First-principles data

S2SeTe3Zn6 (space group P31m), under biaxial strain of +0.8% in the (0001) plane
functional: DFT-PBEsol
remark: without LO-TO splitting
highest-frequency Γ mode without LO–TO splitting: 299 cm^-1

As2Ge2Te5 (space group P-3m1), under biaxial strain of +2.4% in the (0001) plane
functional: DFT (LDA)
calculated min. direct gap: 0.332 eV

Lu3Ni2Si3 (space group Cmcm)
functional: DFT-PBE
average volume per atom: 17.2 Å³/atom

AsB3Sb2 (space group Imm2), under biaxial strain of -0.75% in the (001) plane
functional: DFT (LDA)
average volume per atom: 15.8 Å³/atom

CGe2Sn (space group P3m1)
functional: DFT-r2SCAN
electronic density of states near the Fermi level (within about 0.2 eV): 0.393 states/eV per atom
average v_F: 8.092 10⁵ m/s

GaB3N3As (space group Pmm2)
functional: MS2
remark: doubtful
direction-averaged hole mass m_h (harmonic mean): 0.420 m0

MnO6Sr3Tl (space group C2/c)
functional: DFT-r2SCAN
total magnetic moment per atom: 0.36 Bohr magnetons per atom

GeCrTe3, sheet, +3.2% biaxial strain in its plane
functional: DFT-PBEsol
ionization potential (IP): 5.27 eV

Al5P4Sb (space group I-4)
functional: DFT-PBEsol
remark: without LO-TO splitting
highest-frequency Γ mode without LO–TO splitting: 425 cm^-1

cubic InP (space group F-43m), -2.25% axial strain in the [110] direction
functional: optB88-vdW
remark: without LO-TO splitting
highest-frequency Γ mode without LO–TO splitting: 292 cm^-1
experiment: unstrained InP (zinc blende (B3), F-43m): highest zone-centre phonon = 306.9 cm⁻¹ (confocal micro-Raman)

AgCo7O8 (space group R-3m)
functional: DFT-PBE
average volume per atom: 9.8 Å³/atom

W4S3Se5 (space group Cm), Cm order with 55% unlike pairs
functional: r²SCAN+D3(BJ)
total energy minus that of the Cm configuration in which 50% of pairs are unlike: -0.537 meV/atom

cubic LiNbO3
functional: DFT-PBE
calculated min. direct gap: 2.483 eV
experiment: LiNbO3 (R3c): smallest direct gap = 3.9 eV (single crystal, 298 K, direct transition)

InAlTe2 (space group R-3m)
functional: DFT-PBE
density: 5.646 g/cm^3
nearest-neighbor distance averaged over all atoms: 2.982 Å
lattice parameter a: 4.162 Å
unit-cell edge length c: 23.35 Å
⟨d_NN⟩ (In site, 6-fold coordination): 3.358 Å

BiCuO2 (space group P4mm)
functional: DFT-PBE
remark: without LO-TO splitting
highest-frequency Γ mode without LO–TO splitting: 394 cm^-1

SbSe4V (space group P-6m2)
functional: PBE+D3(BJ)
average volume per atom: 22.3 Å³/atom